- ScTaS4 [P2/m]: rev-vdW-DF2 mean density of states in a window of roughly ±0.4 eV centred on E_F 0.115 states/eV per atom
- α-GeS, free-standing 2D crystal, 4 ML: LDA IP 4.99 eV; vs observed: GeS (orthorhombic (GeS-type, Pnma)): ionisation energy = 5.7 eV (photoemission)
- Ba2MgZn3Si4 [P-4m2], K substituting for Ba, 1 in 8: GGA-PBEsol (remark: doubtful) mean density of states in a window of roughly ±0.4 eV centred on E_F 0.258 states/eV per atom
- FeIrCo4 [Pmmm]: GGA-PBEsol (remark: not the ground state) formation enthalpy 0.06 eV atom⁻¹
- Sc2AuGa3 [P3m1]: GGA-PBEsol formation enthalpy -0.72 eV atom⁻¹
- ZrMoN2 [R-3], neutral Mo vacancy defect (site 2 of 2), periodic cell with 48 atoms: GGA-PBEsol (remark: doubtful: this method may have relaxed the cell to another structure than the given one) mean density of states in a window of roughly ±0.4 eV centred on E_F 0.335 states/eV per atom
- LaAgGa2 [Cmcm]: r²SCAN bulk elastic modulus 71 GPa
- Ti6Rh7Al16 [Fm-3m], neutral Al vacancy (9-fold site), 29-atom cell, from the pure elements: SCAN (remark: doubtful: it includes the strain energy of another functional's geometry) formation energy E_f 3.04 eV
- Au4Cu4Ge [I4/mmm]: HSE (remark: doubtful: it includes the strain energy of another functional's geometry) formation enthalpy 0.01 eV atom⁻¹
- RhPt3 [Pm-3m], (111) slab, 6.7 Å thick layer: WC vacuum work function 5.62 eV
- Cr2ZnC [P63/mmc], neutral Zn vacancy defect, periodic cell with 32 atoms: BLYP mean density of states in a window of roughly ±0.4 eV centred on E_F 0.937 states/eV per atom, electron spin polarization in an energy window around E_F 1.40 %
- γ-PdCl2 [P21/c], free-standing 2D crystal, 4 ML: rev-vdW-DF2 electron effective mass m* 0.67 m_0
- Nb4N5 [I4/m], (110) surface, 14.5 Å film: GGA-PBEsol surface energy γ 2.46 J/m²
- Au2GaTe3 [Cc], (010) slab, 13.1 Å thick layer: TASK mean density of states in a window of roughly ±0.2 eV centred on E_F 0.465 states/eV per atom
- Ga3AlAs2Sb2 [Pm], Zn at the Ga position (site 3 of 3), 1 of 12 replaced: PET-OMAD-S (machine-learned potential) energy of substitution 0.46 eV
- CoNi2InSb [P-6m2]: HSE calculated band gap 0.00 eV
- Ti3Nb2Ru6Al [Pmm2], Ta at the Ti position (next to 8 Ru), 1 of 6 replaced: HSE (remark: doubtful: the average over energy may be far from the value at the Fermi level itself, and can even change the other way) mean density of states in a window of roughly ±0.4 eV centred on E_F 0.323 states/eV per atom
- Zr3Cr2N5 [C2/m], (100) surface, 13.1 Å film: GGA-PBEsol surface energy γ 2.24 J/m²
- HfCrRuAl [F-43m], (110) surface, 11.0 Å film: AM05 net magnetization 0.75 μB/atom
- YTaN2 [R-3m], S at the N position, 1 of 14 replaced: optB88-vdW (remark: doubtful: it includes the strain energy of another functional's geometry) energy of substitution 2.05 eV
- Co3IrGa4 [Pmmm]: GGA-PBEsol isotropic Poisson ratio (VRH) 0.353, polycrystalline longitudinal sound velocity 5.195 km/s, speed of sound (shear waves, polycrystal) 2.474 km/s, Debye characteristic temperature from elastic data 360.5 K
- Sc2PAs [P4/mmm], neutral H interstitial, 32-atom cell, from the pure elements: GGA-PBEsol formation energy E_f 0.52 eV
- Zr2Ti3Ir [R-3m], Hf at the Zr position, 1 of 8 replaced: HSE energy of substitution 0.07 eV
- Pb5SnTe6 [C2/m], (010) slab, 6.8 Å thick layer: r²SCAN vacuum work function 4.22 eV